Calculated properties

Q: What does LDA give for Mg3CdZn2O6 (space group P3m1, #156)?
A: The elastic stiffness c13 is 104.9 GPa, the elastic stiffness c33 is 201.1 GPa, the elastic stiffness c44 is 34.54 GPa and the ν_H is 0.370.

Q: What does LDA give for MoSeTe (space group R3m, #160)?
A: The elastic stiffness c13 is 21.71 GPa, the elastic stiffness c33 is 61.53 GPa, the elastic stiffness c44 is 24.68 GPa and the ν_H is 0.217.

Task: estimate the rev-vdW-DF2 result for FeCoTe2 (space group P-4m2, #115).
Answer: elastic stiffness c13 18.32 GPa, elastic stiffness c33 44.65 GPa, elastic stiffness c44 17.19 GPa and ν_H 0.227

Q: What does PBEsol give for Zn3SSeTe (space group P3m1)?
A: The elastic stiffness c13 is 37.54 GPa, the elastic stiffness c33 is 117.4 GPa and the elastic stiffness c44 is 24.16 GPa.

Task: estimate the PBEsol result for Li4Cl3Br (space group R-3m, #166).
Answer: elastic stiffness c13 17.47 GPa, elastic stiffness c33 62.41 GPa, elastic stiffness c44 24.62 GPa, ν_H 0.207, longitudinal acoustic velocity (polycrystalline average) 5.027 km s⁻¹ and shear sound speed (polycrystalline) 3.057 km s⁻¹

Q: What does PBE give for GeSi11 (space group P-4m2, #115)?
A: The elastic stiffness c13 is 55.03 GPa, the elastic stiffness c33 is 148.9 GPa and the elastic stiffness c44 is 73.53 GPa.

Task: estimate the PBE result for Ga3ScAl2N6 (space group P31m, #157).
Answer: elastic stiffness c13 97.56 GPa, elastic stiffness c33 289.6 GPa, elastic stiffness c44 84.77 GPa and ν_H 0.276

Q: What does LDA give for GeSb2S4 (space group R3m, #160)?
A: The elastic stiffness c13 is 30.34 GPa, the elastic stiffness c33 is 62.44 GPa, the elastic stiffness c44 is 43.51 GPa and the ν_H is 0.224.

Task: estimate the PBE result for PbAl2SnO6 (space group R3, #146).
Answer: elastic stiffness c13 62.12 GPa, elastic stiffness c33 249.5 GPa, elastic stiffness c44 54.55 GPa and ν_H 0.288

Q: What does PBE give for CsRb3Au4 (space group P4/mmm, #123)?
A: The elastic stiffness c13 is 6.54 GPa, the elastic stiffness c33 is 21.34 GPa, the elastic stiffness c44 is 6.79 GPa and the ν_H is 0.245.

Task: estimate the PBEsol result for CuInSTe (space group R3m).
Answer: elastic stiffness c13 39.50 GPa, elastic stiffness c33 90.48 GPa, elastic stiffness c44 15.79 GPa, ν_H 0.389, longitudinal acoustic velocity (polycrystalline average) 3.741 km s⁻¹ and shear sound speed (polycrystalline) 1.592 km s⁻¹

Q: What does LDA give for CaSiGe (space group R3m, #160)?
A: The elastic stiffness c13 is 28.22 GPa, the elastic stiffness c33 is 139.0 GPa, the elastic stiffness c44 is 48.32 GPa, the ν_H is 0.201, the longitudinal acoustic velocity (polycrystalline average) is 6.029 km s⁻¹ and the shear sound speed (polycrystalline) is 3.688 km s⁻¹.

Task: estimate the PBE result for ZrWC (space group P3m1, #156).
Answer: elastic stiffness c13 128.1 GPa, elastic stiffness c33 409.7 GPa, elastic stiffness c44 68.84 GPa, ν_H 0.334, longitudinal acoustic velocity (polycrystalline average) 5.470 km s⁻¹ and shear sound speed (polycrystalline) 2.729 km s⁻¹

Task: estimate the PBEsol result for HfTiAg (space group I4mm, #107).
Answer: elastic stiffness c13 109.4 GPa, elastic stiffness c33 157.3 GPa, elastic stiffness c44 77.19 GPa, ν_H 0.316, longitudinal acoustic velocity (polycrystalline average) 4.381 km s⁻¹ and shear sound speed (polycrystalline) 2.273 km s⁻¹

Q: What does PBE give for TiWC (space group P3m1)?
A: The elastic stiffness c13 is 126.5 GPa, the elastic stiffness c33 is 463.8 GPa and the elastic stiffness c44 is 104.4 GPa.

Q: What does PBEsol give for ZnSiN2 (space group P3m1)?
A: The elastic stiffness c13 is 91.30 GPa, the elastic stiffness c33 is 401.7 GPa and the elastic stiffness c44 is 73.33 GPa.

Task: estimate the PBEsol result for SnPbZrTiO6 (space group R3m).
Answer: elastic stiffness c13 74.93 GPa, elastic stiffness c33 194.4 GPa, elastic stiffness c44 26.17 GPa, ν_H 0.355, longitudinal acoustic velocity (polycrystalline average) 5.166 km s⁻¹ and shear sound speed (polycrystalline) 2.449 km s⁻¹

Q: What does PBEsol give for CdHgZnS3 (space group P3m1, #156)?
A: The elastic stiffness c13 is 47.39 GPa, the elastic stiffness c33 is 115.6 GPa, the elastic stiffness c44 is 17.45 GPa, the ν_H is 0.360, the longitudinal acoustic velocity (polycrystalline average) is 4.004 km s⁻¹ and the shear sound speed (polycrystalline) is 1.871 km s⁻¹.

Q: What does PBE give for Mg2CdZnO4 (space group R3m)?
A: The elastic stiffness c13 is 86.30 GPa, the elastic stiffness c33 is 283.0 GPa and the elastic stiffness c44 is 61.84 GPa.

Task: estimate the PBEsol result for Al5P2As3 (space group I-4m2, #119).
Answer: elastic stiffness c13 59.04 GPa, elastic stiffness c33 115.1 GPa, elastic stiffness c44 54.22 GPa, ν_H 0.273, Vickers hardness predicted by an empirical model 6.315 GPa and longitudinal acoustic velocity (polycrystalline average) 6.467 km s⁻¹

Q: What does PBEsol give for TiMoN2 (space group P-6m2)?
A: The elastic stiffness c13 is 147.4 GPa, the elastic stiffness c33 is 767.7 GPa and the elastic stiffness c44 is 223.4 GPa.

Task: estimate the PBEsol result for ZrSiC2 (space group P63mc, #186).
Answer: elastic stiffness c13 124.9 GPa, elastic stiffness c33 251.4 GPa and elastic stiffness c44 16.67 GPa

Task: estimate the PBEsol result for Cd2Zn3S3Se2 (space group R3m, #160).
Answer: elastic stiffness c13 43.90 GPa, elastic stiffness c33 118.5 GPa, elastic stiffness c44 19.36 GPa, ν_H 0.342, longitudinal acoustic velocity (polycrystalline average) 4.403 km s⁻¹ and shear sound speed (polycrystalline) 2.156 km s⁻¹

Task: estimate the LDA result for Cd2HgZnS4 (space group P3m1, #156).
Answer: elastic stiffness c13 55.17 GPa, elastic stiffness c33 119.8 GPa and elastic stiffness c44 14.93 GPa

Task: estimate the PBE result for InGaAlP3 (space group P3m1, #156).
Answer: elastic stiffness c13 36.26 GPa, elastic stiffness c33 148.3 GPa, elastic stiffness c44 36.70 GPa, ν_H 0.257, Vickers hardness predicted by an empirical model 6.270 GPa and longitudinal acoustic velocity (polycrystalline average) 5.839 km s⁻¹

As measured, MgSiO3 (Pbca) has a Poisson's ratio of 0.215 (295 K, Voigt-Reuss-Hill average of measured elastic constants). As measured, MgSiO3 (Pnma) has a transverse speed of sound of 6.49 km/s (polycrystal, Brillouin scattering). As measured, MgSiO3 (perovskite, Pnma) has a longitudinal speed of sound of 10.94 km/s (298 K, isotropic average).
Q: What does PBE give for LiNbO3-type MgSiO3?
A: The elastic stiffness c13 is 101.2 GPa, the elastic stiffness c33 is 360.1 GPa, the elastic stiffness c44 is 125.8 GPa, the ν_H is 0.237, the longitudinal acoustic velocity (polycrystalline average) is 10.17 km s⁻¹ and the shear sound speed (polycrystalline) is 5.972 km s⁻¹.

Task: estimate the PBE result for PtBi2 (space group I4/mmm).
Answer: elastic stiffness c13 35.66 GPa, elastic stiffness c33 59.51 GPa, elastic stiffness c44 13.09 GPa, ν_H 0.378, longitudinal acoustic velocity (polycrystalline average) 2.321 km s⁻¹ and shear sound speed (polycrystalline) 1.028 km s⁻¹

Q: What does PBE give for In3Ga2P5 (space group I-4m2)?
A: The elastic stiffness c13 is 49.00 GPa, the elastic stiffness c33 is 101.1 GPa, the elastic stiffness c44 is 47.67 GPa, the ν_H is 0.262, the Vickers hardness predicted by an empirical model is 5.615 GPa and the longitudinal acoustic velocity (polycrystalline average) is 5.112 km s⁻¹.

Task: estimate the PBEsol result for chalcopyrite LiGaSe2.
Answer: elastic stiffness c13 34.97 GPa, elastic stiffness c33 52.70 GPa, elastic stiffness c44 25.45 GPa, ν_H 0.317, longitudinal acoustic velocity (polycrystalline average) 3.829 km s⁻¹ and shear sound speed (polycrystalline) 1.982 km s⁻¹

Q: What does rVV10 give for ScSbSeTe2 (space group R3m, #160)?
A: The elastic stiffness c13 is 19.87 GPa, the elastic stiffness c33 is 49.36 GPa, the elastic stiffness c44 is 18.54 GPa and the ν_H is 0.265.

Task: estimate the PBE result for AuCuSn2 (space group P-3m1, #164).
Answer: elastic stiffness c13 52.11 GPa, elastic stiffness c33 143.5 GPa and elastic stiffness c44 35.10 GPa

Q: What does PBEsol give for TaNbRu2 (space group P4/mmm)?
A: The elastic stiffness c13 is 195.7 GPa, the elastic stiffness c33 is 350.9 GPa, the elastic stiffness c44 is 79.20 GPa, the ν_H is 0.345, the longitudinal acoustic velocity (polycrystalline average) is 5.412 km s⁻¹ and the shear sound speed (polycrystalline) is 2.635 km s⁻¹.